First-principles data

Q: What does EAM (force field) give for the Co2Cu2Pt(110) surface in Immm (thickness t = 6.3 Å)?
A: The surface energy per unit area is 2.10 J m-2.

Q: What does HSE06 give for the Ga2O7Si2(010) surface in P21/c (thickness t = 14.1 Å)?
A: The surface energy per unit area is 1.13 J m-2.

Q: What does PBEsol give for a Cd-for-Sc substitution in Rh3ScY2 in P4/mmm (1 in every 4 substituted)?
A: The near-Fermi-level density of states (DOS, window half-width ≈ 0.4 eV) is 0.427 states/eV per atom.

Task: estimate the LDA result for a neutral vacant Se site (site 5 of 7) in Cd7HgSe7Te in Cm (32-atom cell, chemical potentials of the pure elements) (remark: doubtful: it includes the strain energy of another functional's geometry).
Answer: defect formation energy 3.28 eV

Task: estimate the r2SCAN result for NaO5PTe in P-1.
Answer: computed energy band gap 4.26 eV
When it is measured, the band gap is 3.83 eV (powder, 298 K, UV-vis-NIR diffuse reflectance).

Q: What does LDA give for Sb5ScSe3Te6 in Cm?
A: The reciprocal of the direction-averaged inverse hole effective mass is 0.272 m0.

Task: estimate the MS-B86bl result for a Hg-for-Al substitution (site 2 of 3) in Al4Cu3La2Pt in C222 (1 in every 12 substituted) (remark: doubtful: it includes the strain energy of another functional's geometry).
Answer: substitutional energy 0.44 eV

Q: What does HSE06 give for Cu2IrNi in P4mm?
A: The near-Fermi-level density of states (DOS, window half-width ≈ 0.2 eV) is 0.623 states/eV per atom and the average Fermi velocity is 4.228 10⁵ m/s.

Q: What does r2SCAN give for a neutral Zr-on-Hf antisite defect in HfN4TaZr2 in P-6m2 (calculated in a cell of 32 atoms)?
A: The near-Fermi-level density of states (DOS, window half-width ≈ 0.4 eV) is 0.316 states/eV per atom.

Q: What does PBEsol+D3(BJ) give for the BaSiTe3(010) surface in P-1 (thickness t = 7.7 Å)?
A: The IP is 4.99 eV.

Q: What does r2SCAN give for a B-for-Al substitution (site 3 of 4) in ordered Ga0.5Al0.5P in P3m1 (1 in every 16 substituted)?
A: The cell parameter a is 3.836 Å, the c-axis length is 25.25 Å, the mean distance between the dopant and its 4 nearest neighbours is 2.102 Å and the per-atom volume change ΔV/V0 is -1.501 %.

Task: estimate the r²SCAN+D3(BJ)-ATM result for a neutral vacant Y site (7-fold site) in NbO7Y3 in C2221 (44-atom cell, chemical potentials of the pure elements) (remark: doubtful: it includes the strain energy of another functional's geometry).
Answer: defect formation energy 14.35 eV